Computed values

- MgSc₃CrZr₃N₈ (Pmmm, No. 47): DFT (r2SCAN) width of the clear window above the lowest plasmon 0.02 eV, width of the hyperbolic range of photon energy 0.00 eV, chroma C* 13, lightness L* 44, redness a* 2, yellowness b* -13
- ScGaAl₂O₆ (scandium gallium aluminum oxide) (Pna2₁, No. 33): DFT (r2SCAN) energy of formation -3.11 eV per atom
- AgScTe2 (P3m1): hybrid DFT (HSE06) calculated band gap 1.30 eV
- Be (R3̄m, No. 166): vdW-DF3-opt2 net moment 0.00 μB per atom
- SrMn(CO3)2 (R-3): a learned potential, harmonic, on a structure that the potential relaxed and DFT didn't lowest optical phonon at Γ (negative if imaginary) by a learned potential 68 cm⁻¹, highest phonon at Γ without the LO shift by a learned potential 1450 cm⁻¹, lowest phonon among the waves that double the cell (negative if imaginary) by a learned potential -33 cm⁻¹, most imaginary phonon (negative, or 0 if there is none) by a learned potential -33 cm⁻¹, top of the phonon spectrum by a learned potential 1569 cm⁻¹
- monoclinic TiO (C2/m): r2SCAN+U volume 11.1 Å³ per atom [expt.: volume 10.80 Å³/atom (diffraction)]
- Lu₂W₃O₁₂ (lutetium tungsten oxide) (R3̄c, No. 167): r2SCAN, harmonic lowest optical phonon at Γ (negative if imaginary) by r2SCAN 29 cm⁻¹, highest phonon at Γ without the LO shift by r2SCAN 1022 cm⁻¹, lowest phonon among the waves that double the cell (negative if imaginary) by r2SCAN 29 cm⁻¹, most imaginary phonon (negative, or 0 if there is none) by r2SCAN 0 cm⁻¹, top of the phonon spectrum by r2SCAN 1022 cm⁻¹, mean phonon frequency by r2SCAN 364 cm⁻¹
- intermetallic TiIrBe₂ (Fm3̄m, No. 225): DFT (LDA) energy of formation -0.56 eV per atom
- LaZnPO (P4/nmm), temperature: 300: Boltzmann equation in PET-MAD, on a structure that the potential relaxed and DFT didn't mean lattice thermal conductivity at 300 K by the Boltzmann equation in a learned potential 7.93 W/(m K), lattice thermal conductivity in its best direction at 300 K by the Boltzmann equation in a learned potential 10.15 W/(m K), lattice thermal conductivity in its worst direction at 300 K by the Boltzmann equation in a learned potential 3.50 W/(m K), ratio of the best direction's lattice thermal conductivity to the worst's at 300 K by the Boltzmann equation in a learned potential 2.90, mean lattice thermal conductivity with one isotope of each element at 300 K by the Boltzmann equation in a learned potential 8.07 W/(m K), mean width of the phonons, as a share of their frequency, at 300 K by the Boltzmann equation in a learned potential 1.77 %
- Sc₂ZrC₄ (scandium zirconium carbide) (P4/mmm, No. 123): DFT (r2SCAN) shear modulus 81 GPa, Young's modulus 209 GPa
- intermetallic LaZn₁₂Al (Fm3̄c, No. 226): DFT (LDA) shear modulus 47 GPa, Young's modulus 121 GPa
- KGa₃SnP₄ (potassium gallium tin phosphide) (P3m1, No. 156): r2SCAN+rVV10 net moment 0.00 μB per atom